Formula	Symmetry	Case	Functional	Remark	Result	measured
AlN	P4₂/mnm	ε_[110] = +3%, uniaxial	PET-MAD-S 1.6 (machine-learned potential)	-	atomic volume 11.0 Å³/atom	unstrained AlN (P63mc): volume = 10.43 Å³/atom (diffraction)
ordered GaTe₀.₇₅Se₀.₂₅	P3m1	-	rVV10	-	bulk modulus 27 GPa	-
Ca₂Rh₃As	R3̄m	-	HSE12s	-	D(E) averaged from about 0.2 eV below to about 0.2 eV above EF 0.382 states/eV per atom; isotropic shear modulus μ (Hill approximation) 52.96 GPa; E_VRH 139.6 GPa; elastic stiffness c11 211.4 GPa; elastic stiffness c12 68.83 GPa; elastic stiffness c13 91.63 GPa	-
PdAu₂Sn₄	R3̄m	ε_[0001] = +1%, uniaxial	PET-MAD-S 1.6 (machine-learned potential)	-	strain-induced change in total energy 0.675 meV/atom; uniaxial stress (tension positive) 0.901 GPa	-
Nb3Pd	Pm-3n	-	PBEsol+DMFT	-	maximum PM-phase persistent d-shell moment 0.153 μ_B; instantaneous d-shell moment (maximum over sites) 1.755 μ_B; quasi-particle mass in units of the bare band mass 1.152	-
In2Ga3Al2P7	R3m	-	PET-MAD-S 1.6 (machine-learned potential)	-	bulk modulus 74 GPa	-
ordered CdS₀.₂₅Se₀.₅Te₀.₂₅	P4̄m2	2 GPa	PBEsol+D3(BJ)-ATM	-	softest optical mode frequency at q = 0 (negative if unstable) 20.95 cm^-1	-
TaAu₂	P6/mmm	-	DFT (r2SCAN)	-	D(E) averaged from about 0.4 eV below to about 0.4 eV above EF 0.315 states/eV per atom; ω_max(Γ) of the simulation cell 178.1 cm^-1	-
Ba₂SrMgS₄	Cmmm	-	DFT (LDA)	-	calculated VBM–CBM gap 2.02 eV	-
AlNbO4	Cmmm	+1.5% uniaxial strain along [100]	MACE-MPA-0+D3(BJ) (machine-learned potential)	-	strain-induced change in total energy 3.515 meV/atom; uniaxial stress (tension positive) 7.087 GPa	-
ordered Hf₀.₂₅Zr₀.₇₅O₂	I4̄2m	-	PET-MAD-S 1.6+D3(BJ) (machine-learned potential)	-	atomic volume 11.1 Å³/atom	-
ordered Nb₀.₅Ta₀.₅B	Pmc2₁	-	DFT (r2SCAN)	-	D(E) averaged from about 0.2 eV below to about 0.2 eV above EF 0.197 states/eV per atom	-
Ba₂Au₂Sn	Immm	(100)-plane biaxial strain: -1.5%	DFT-PBEsol	-	D(E) averaged from about 0.2 eV below to about 0.2 eV above EF 0.345 states/eV per atom; strain-induced change in total energy 2.528 meV/atom; average in-plane stress (tensile positive) -0.957 GPa	-
VAu	Cmmm	-	hybrid DFT (HSE06)	-	calculated VBM–CBM gap 0.00 eV	-
Na₂LiInBr₂Cl₄	P1	ε_[100] = +1.6%, uniaxial	DFT (LDA)	-	strain-induced change in total energy 0.627 meV/atom; uniaxial stress (tension positive) 0.511 GPa	-
CsKPdGe₂	P6̄m2	-	DFT (LDA)	-	calculated Eg^dir 0.313 eV	-
θ-Al2O3	C2/m	-2% biaxial strain in the (001) plane	DFT (r2SCAN)	-	static relative permittivity 8.2	unstrained Al2O3 (phase not stated): static permittivity = 10 (approximate)
Ruddlesden-Popper Sr₃Fe₂O₆	I4/mmm	-	rigid-ion Morse (force field)	not the ground state; without LO-TO splitting	maximum zone-center phonon frequency (no LO-TO splitting) 644 cm^-1	-
ZrCu2Hg	Fm-3m	on the lattice of ZrCu2Zn	HSE12	without LO-TO splitting	maximum zone-center phonon frequency (no LO-TO splitting) 234 cm^-1	-
1T-VSe₂	-	-	HSE06+D3(BJ)	-	calculated VBM–CBM gap 0.00 eV	-
MoPt2	Immm	-0.5% uniaxial strain along [100]	r²SCAN+rVV10	-	D(E) averaged from about 0.2 eV below to about 0.2 eV above EF 0.598 states/eV per atom; mean Fermi velocity ⟨vF⟩ 5.424 10⁵ m/s	-
ordered In₀.₄Ga₀.₂Al₀.₄N	I4̄m2	-	DFT (r2SCAN)	-	direction-averaged hole mass mh (harmonic mean) 0.410 m_0; isotropic shear modulus μ (Hill approximation) 87.99 GPa; E_VRH 226.4 GPa; elastic stiffness c11 325.3 GPa; elastic stiffness c12 61.22 GPa	-
Ca₄P₂HI	R3̄m	-	DFT-PBEsol	-	static relative permittivity 18.3	-
ordered Mg₀.₆Zn₀.₄Te	I4̄m2	-	DFT (LDA)	-	calculated Eg^dir 1.485 eV	-
KGeP	R3m	-	DFT (LDA)	without LO-TO splitting	maximum zone-center phonon frequency (no LO-TO splitting) 359 cm^-1	-
Ta3W4Nb	Pmm2	-	DFT-PBEsol	-	bulk modulus 253 GPa	-
InAl3PSb3	R3m	-	DFT (r2SCAN)	without LO-TO splitting	maximum zone-center phonon frequency (no LO-TO splitting) 422 cm^-1	-
Fr₂Cs₂CuBr₃	Cmmm	-	DFT (r2SCAN)	-	average electronic part of the relative permittivity 2.916; directionally averaged long-wavelength refractive index 1.708	-
PbSe2	Pa-3	-1.2% biaxial strain in the (111) plane	DFT-PBEsol	-	softest optical mode frequency at q = 0 (negative if unstable) 10.23 cm^-1	-
Ti₆AlSb₂	P6̄2m	-	BLYP	-	D(E) averaged from about 0.2 eV below to about 0.2 eV above EF 0.490 states/eV per atom	-
PbPdPt₂O₆	Cmmm	-	DFT (r2SCAN)	-	crystal density 10.65 g/cm^3; average nearest-neighbor distance ⟨dNN⟩ 2.062 Å; a 7.359 Å; unit-cell edge length b 10.55 Å; cell parameter along the c axis 3.212 Å; mean Pb-site bond distance (CN = 8) 2.540 Å	-
PtRhAl₂	I4̄m2	-	MS-PBEl	-	enthalpy of formation -0.94 eV/atom	-